Calculated properties

Crystal; Symmetry; System; measured; Method; Remark; Result
MoTiTa; I4mm, no. 107; -; -; SevenNet-0 (machine-learned potential); -; enthalpy of formation -0.3 eV/atom
MgTe; Fm-3m; -; MgTe (F-43m): band gap 3.5 eV (quoted in the Experimental column of Table 1); PBEsol+D3(BJ); -; calculated smallest direct gap 2.469 eV
V2TaCN2; P3m1, no. 156; -; -; PBEsol; without LO-TO splitting; highest optical phonon frequency at Γ 719 cm-1
AlTi; I41/amd, no. 141; -; AlTi (P4/mmm): band gap 0 eV (metallic, no gap); RPBE; -; calculated electronic band gap 0.0 eV
TiSiC2; R3m, no. 160; -0.75% biaxial strain parallel to (0001); -; PBEsol on HSE06 bands + SOC; doubtful; "μ_n (directional avg., T = 300 K) 59.10 cm2/V·s; average electron mobility μ_e parallel to the strain plane at 300 K 62.13 cm2/V·s; electron drift mobility at 300 K, perpendicular to the strain plane 53.03 cm2/V·s"
alpha-Sn; Fd-3m; +3% biaxial strain in the (001) plane, other dimensions held; unstrained Sn (α, Fd-3m): band gap 0.0 eV (0 K); PBE+SOC; -; calculated electronic band gap 0.0 eV
GaCaGeH; P3m1, no. 156; -; -; PET-OMAD-S (machine-learned potential); -; "C44 33.55 GPa; Poisson's ratio (Voigt–Reuss–Hill average) 0.244; longitudinal wave velocity of the polycrystalline aggregate 4.680 km/s; transverse sound velocity v_t of the polycrystalline aggregate 2.723 km/s; θ_D from the mean sound velocity 350.3 K"
rock-salt ZrC; Fm-3m; +1.12% shear strain between [110] and [001]; -; PET-OMAD-S (machine-learned potential); -; "strain energy E_s 0.515 meV atom⁻¹; shear stress 1.199 GPa"
C15 ZrZn2; Fd-3m; -; volume 16.86 Å³/atom (diffraction); PBEsol; -; volume per atom 16 A^3/atom
rocksalt ZnO; -; -; density 6.91 g/cm³ (rock salt), a = 4.275 Å (rocksalt, high-pressure phase, X-ray diffraction); PBEsol; -; "calculated density 6.923 g/cm3; average nearest-neighbor distance 2.137 Å; length of lattice vector a 4.274 Å; average distance from the Zn site to its 6 nearest neighbors 2.137 Å"
hcp Sr; -; -; Sr (phase not stated): Debye temperature 147 K (limit as T approaches 0 K); PBEsol; -; θ_D from the mean sound velocity 136.3 K
hcp Ca; P63/mmc; started as hcp; -; PBEsol; -; "electronic DOS in a window of about ±0.2 eV centered on the Fermi energy 1.241 states/eV per atom; average v_F 3.255 10⁵ m/s; unscreened plasma energy averaged over polarisation directions 3.198 eV; ab-plane unscreened plasma frequency 2.869 eV; bare c-axis plasma frequency ω_p,c 3.771 eV; direction-averaged resistivity scaling figure of merit (ρ_0λ) 21.79 10⁻¹⁶ Ω m²"
zincblende HgS; -; -; a = 5.85 Å (zincblende, 300 K), density 7.73 g/cm³ (cubic, black, 293 K); PBEsol; -; "length of lattice vector a 5.889 Å; calculated density 7.567 g/cm3; average nearest-neighbor distance 2.550 Å; average distance from Hg to its 4 nearest neighbors 2.550 Å"
ordered Si0.5Ge0.5; P-3m1, no. 164; +1.2% axial strain in the [0001] direction; -; PBEsol; -; "G_VRH 52.86 GPa; polycrystalline Young's modulus (Hill) 129.3 GPa; C11 157.9 GPa; C12 47.37 GPa; C13 28.37 GPa; C33 177.4 GPa"
Co2P; Fm-3m, no. 225; -; -; PBEsol; -; "unscreened plasma energy averaged over polarisation directions 5.797 eV; direction-averaged resistivity scaling figure of merit (ρ_0λ) 8.128 10⁻¹⁶ Ω m²; Poisson's ratio (Voigt–Reuss–Hill average) 0.296; longitudinal wave velocity of the polycrystalline aggregate 7.356 km/s; transverse sound velocity v_t of the polycrystalline aggregate 3.962 km/s; θ_D from the mean sound velocity 591.8 K"
AlCu2Ru; F-43m, no. 216; -; -; r²SCAN; -; average v_F 5.424 10⁵ m/s
AlBAs2; R3m, no. 160; 20 GPa; -; TPSS; -; volume per atom 16 A^3/atom
ScZr2B6; R-3m, no. 166; -; -; PET-OMAD-S (machine-learned potential); -; "transverse sound velocity v_t of the polycrystalline aggregate 6.096 km/s; θ_D from the mean sound velocity 924.8 K"
TiNb2B6; R-3m; -; -; PBEsol; -; θ_D from the mean sound velocity 990.3 K
B2 AgSc; Pm-3m, no. 221; +3% axial strain in the [001] direction; unstrained AgSc (Pm-3m): volume 19.86 Å³/atom (diffraction); PBEsol; -; volume per atom 19 A^3/atom
NbNaS2; P63/mmc, no. 194; -1.5% axial strain in the [0001] direction; -; PBEsol; without LO-TO splitting; highest optical phonon frequency at Γ 422 cm-1
ordered Sn0.5Ge0.5O2; Cmmm, no. 65; -; -; PET-OMat-S (machine-learned potential); -; volume per atom 11 A^3/atom
ScGaAlN3; I4mm; +1.5% shear strain between [110] and [001]; -; LDA; doubtful; conduction-band effective mass 0.24 m_0
half-Heusler ZrPtGe; F-43m; on the lattice of TiPtGe; -; PBEsol; -; "average nearest-neighbor distance 2.563 Å; average distance from the Zr site to its 4 nearest neighbors 2.563 Å"
CaBr2; Pnnm, no. 58; using the CaCl2 cell parameters; -; PBE0@PBE; -; calculated smallest direct gap 6.537 eV
zincblende HgSe; F-43m, no. 216; -; bulk modulus 50 GPa; PBEsol; -; bulk modulus B_0 51 GPa
Zn2SrN2; P-3m1, no. 164; -; -; PET-OMAD-S (machine-learned potential); without LO-TO splitting; highest optical phonon frequency at Γ 463 cm-1
tetragonal PtS; -; -; volume 18.36 Å³/atom (diffraction); GFN1-xTB (tight binding); doubtful: it relaxed to a cell whose proportions differ from the given one's by over 8%; volume per atom 19 A^3/atom
CaC2-type YC2; -; -1% axial strain in the [001] direction; -; PW91; -; "electronic DOS in a window of about ±0.2 eV centered on the Fermi energy 0.256 states/eV per atom; average v_F 9.308 10⁵ m/s; strain energy E_s 2.093 meV atom⁻¹; applied uniaxial stress (σ > 0 for tension) -4.883 GPa"
Mo3NbN4; P-6m2, no. 187; -; -; r²SCAN; -; bulk modulus B_0 358 GPa
fluorite-type SrCl2; -; -; volume 28.30 Å³/atom (diffraction); PBEsol; -; volume per atom 28 A^3/atom
body-centered cubic V; -; -; band gap 0 eV (a metal, no gap); optB88-vdW; -; calculated electronic band gap 0.0 eV